Calculated properties

Crystal, Space group, Theory, Remark, Result, expt.
tetragonal BaPbSn2O6, P4/mmm, SevenNet-l3i5 (machine-learned potential), -, elastic constant C44 80.21 GPa, -
rock-salt LaTe, Fm-3m, DFT (r2SCAN), -, elastic constant C44 9.44 GPa; Poisson's ratio (Hill average) 0.325, -
hexagonal InAlS3, P6_3/mmc, SevenNet-l3i5 (machine-learned potential), -, elastic constant C44 39.40 GPa; Poisson's ratio (Hill average) 0.343; longitudinal speed of sound in a polycrystal 5.600 km/s; transverse speed of sound in a polycrystal 2.737 km/s; elastic Debye temperature 330.6 K, -
hexagonal CaHfNi10, P6/mmm, PET-OMat-S (machine-learned potential), -, elastic constant C44 71.27 GPa, -
tetragonal TiWAl2, I4/mmm, EAM (force field), -, elastic constant C44 35.96 GPa; Poisson's ratio (Hill average) 0.400, -
rhombohedral CdZn4O5, R3m, MACE-MPA-0 (machine-learned potential), -, elastic constant C44 26.58 GPa, -
rhombohedral Zn2ZrGeO6, R3, SevenNet-l3i5 (machine-learned potential), -, elastic constant C44 73.69 GPa, -
B2 HfRu, Pm-3m, DFT (PBEsol), -, elastic constant C44 86.40 GPa; Poisson's ratio (Hill average) 0.290; longitudinal speed of sound in a polycrystal 5.025 km/s; transverse speed of sound in a polycrystal 2.732 km/s; elastic Debye temperature 356.1 K, -
zinc-blende tantalum carbide, -, DFT (r2SCAN), -, elastic constant C44 97.20 GPa; Poisson's ratio (Hill average) 0.329; longitudinal speed of sound in a polycrystal 5.602 km/s; transverse speed of sound in a polycrystal 2.830 km/s; elastic Debye temperature 392.2 K, "TaC (Fm-3m): Poisson's ratio = 0.24 (298 K), Debye temperature = 616 K (calorimetric, per gram-atom of alloy, low-temperature heat capacity)"
tetragonal MgCu2PbTe4, I-4, PET-MAD-S 1.6 (machine-learned potential), -, elastic constant C44 18.44 GPa; Poisson's ratio (Hill average) 0.365; longitudinal speed of sound in a polycrystal 3.179 km/s; transverse speed of sound in a polycrystal 1.464 km/s; elastic Debye temperature 156.3 K, -
Zn6PAs3, R-3m, PET-OMAD-S (machine-learned potential), -, elastic constant C44 17.73 GPa, -
tetragonal Na4ZnTe2Cl2, I4/mmm, SevenNet-l3i5 (machine-learned potential), -, elastic constant C44 7.04 GPa, -
fluorite-type CoSi2, Fm-3m, DFT (PBE), -, elastic constant C44 84.86 GPa, "C44 = 84 GPa (single crystal, 298 K, ultrasonic)"
trigonal Fe3Co2Ni, P-3m1, EAM (force field), -, elastic constant C44 52.90 GPa; Poisson's ratio (Hill average) 0.342; longitudinal speed of sound in a polycrystal 5.438 km/s; transverse speed of sound in a polycrystal 2.665 km/s; elastic Debye temperature 395.7 K, -
δ-hafnium nitride, -, DFT (PBEsol), -, elastic constant C44 120.8 GPa; Poisson's ratio (Hill average) 0.260; longitudinal speed of sound in a polycrystal 5.998 km/s; transverse speed of sound in a polycrystal 3.416 km/s; elastic Debye temperature 501.4 K, "C44 = 150 GPa (rock salt), Poisson's ratio = 0.28 (sound velocity), Debye temperature = 421 K (B1, calorimetric, computed per mole of metal atoms only, low-temperature specific heat)"
L12 NbZn3, -, DFT (PBEsol), -, elastic constant C44 101.0 GPa; Poisson's ratio (Hill average) 0.257; longitudinal speed of sound in a polycrystal 5.496 km/s; transverse speed of sound in a polycrystal 3.143 km/s; elastic Debye temperature 425.6 K, -
rhombohedral Ga4AlIn3P8, R3m, MACE-MPA-0 (machine-learned potential), -, elastic constant C44 34.16 GPa; Poisson's ratio (Hill average) 0.288; Vickers hardness (empirical estimate) 5.697 GPa; longitudinal speed of sound in a polycrystal 5.599 km/s; transverse speed of sound in a polycrystal 3.056 km/s; elastic Debye temperature 356.4 K, -
rhombohedral MgMnO3, R-3, DFT (PBE), not the ground state, elastic constant C44 80.26 GPa; largest spin moment on one atom 2.450 μB; Poisson's ratio (Hill average) 0.271; longitudinal speed of sound in a polycrystal 8.181 km/s; transverse speed of sound in a polycrystal 4.586 km/s; elastic Debye temperature 707.3 K, "ordered moment = 2.527 μB (for Mn, 3 K, powder neutron diffraction)"
rhombohedral Hf2Zr2N3, R3m, MACE-MPA-0 (machine-learned potential), -, elastic constant C44 63.45 GPa; Poisson's ratio (Hill average) 0.317; longitudinal speed of sound in a polycrystal 5.751 km/s; transverse speed of sound in a polycrystal 2.980 km/s; elastic Debye temperature 416.0 K, -
tetragonal CdCo4O5, I-4m2, PET-OMat-S (machine-learned potential), -, elastic constant C44 43.68 GPa; Poisson's ratio (Hill average) 0.393; longitudinal speed of sound in a polycrystal 5.303 km/s; transverse speed of sound in a polycrystal 2.228 km/s; elastic Debye temperature 318.2 K, -
hexagonal In2GaAlO6, P-6m2, MACE-MPA-0 (machine-learned potential), -, elastic constant C44 99.54 GPa, -
rhombohedral LiAlSn2O6, R3, MACE-MPA-0 (machine-learned potential), -, elastic constant C44 68.18 GPa; Poisson's ratio (Hill average) 0.275; longitudinal speed of sound in a polycrystal 6.610 km/s; transverse speed of sound in a polycrystal 3.685 km/s; elastic Debye temperature 550.5 K, -
Co, Fm-3m, DFT-LDA, doubtful, elastic constant C44 185.7 GPa; Poisson's ratio (Hill average) 0.299; longitudinal speed of sound in a polycrystal 6.867 km/s; transverse speed of sound in a polycrystal 3.675 km/s; elastic Debye temperature 566.9 K, "C44 = 92 GPa (298 K), Poisson's ratio = 0.337 (β (fcc), 298 K), Debye temperature = 410 K (cubic); Co (P63/mmc): transverse speed of sound = 3.04 km/s; Co (hcp, P63/mmc): longitudinal speed of sound = 5730 m/s (293 K)"
greenockite (cadmium sulfide), -, PET-MAD-S 1.6 (machine-learned potential), -, elastic constant C44 12.49 GPa; Poisson's ratio (Hill average) 0.387; longitudinal speed of sound in a polycrystal 4.142 km/s; transverse speed of sound in a polycrystal 1.777 km/s; elastic Debye temperature 203.5 K, "C44 = 14.3 GPa (wurtzite, single crystal, isothermal, static bending and torsion), Poisson's ratio = 0.364 (isotropic average of measured elastic constants), longitudinal speed of sound = 4500 m/s, or 4.5 km/s (hexagonal, point group 6mm, single crystal, extensional mode), transverse speed of sound = 1.84 km/s (wurtzite), Debye temperature = 219 K (wurtzite, 0 K)"
rhombohedral Sn5Ge4Si, R3m, GFN1-xTB (tight binding), -, elastic constant C44 17.08 GPa, -
rhombohedral In2PAs, R3m, DFT (PBE), doubtful, elastic constant C44 24.34 GPa; Poisson's ratio (Hill average) 0.283; Vickers hardness (empirical estimate) 4.089 GPa; longitudinal speed of sound in a polycrystal 4.245 km/s; transverse speed of sound in a polycrystal 2.333 km/s; elastic Debye temperature 255.0 K, -
hexagonal NiFe9, P-6m2, EAM (force field), -, elastic constant C44 29.68 GPa; Poisson's ratio (Hill average) 0.381; longitudinal speed of sound in a polycrystal 4.335 km/s; transverse speed of sound in a polycrystal 1.899 km/s; elastic Debye temperature 280.5 K, -
tetragonal Cd5S2SeTe2, I-4m2, PET-OMAD-S (machine-learned potential), -, elastic constant C44 20.97 GPa; Poisson's ratio (Hill average) 0.362; longitudinal speed of sound in a polycrystal 3.550 km/s; transverse speed of sound in a polycrystal 1.651 km/s; elastic Debye temperature 180.2 K, -
EuPd2Ge2, P4/nmm, PET-OMat-S (machine-learned potential), -, elastic constant C44 33.45 GPa; Poisson's ratio (Hill average) 0.379; longitudinal speed of sound in a polycrystal 3.748 km/s; transverse speed of sound in a polycrystal 1.652 km/s; elastic Debye temperature 205.8 K, -
indium nitride, -, PET-OMat-S+D3(BJ) (machine-learned potential), -, elastic constant C44 54.56 GPa; Poisson's ratio (Hill average) 0.304; Vickers hardness (empirical estimate) 8.753 GPa; longitudinal speed of sound in a polycrystal 5.511 km/s; transverse speed of sound in a polycrystal 2.922 km/s; elastic Debye temperature 387.8 K, "Vickers hardness = 11.2 GPa, Debye temperature = 660 K (calorimetric, fit over narrow temperature range, heat capacity Debye fit); InN (P63mc): C44 = 55 GPa (film, grazing-incidence inelastic x-ray scattering)"
Ru2Cu3, R-3m, SevenNet-l3i5 (machine-learned potential), -, elastic constant C44 35.47 GPa; Poisson's ratio (Hill average) 0.372; longitudinal speed of sound in a polycrystal 4.885 km/s; transverse speed of sound in a polycrystal 2.207 km/s; elastic Debye temperature 315.0 K, -
MnCo3, R-3m, PET-OMat-S (machine-learned potential), -, elastic constant C44 59.22 GPa; Poisson's ratio (Hill average) 0.324; longitudinal speed of sound in a polycrystal 5.317 km/s; transverse speed of sound in a polycrystal 2.716 km/s; elastic Debye temperature 402.2 K, -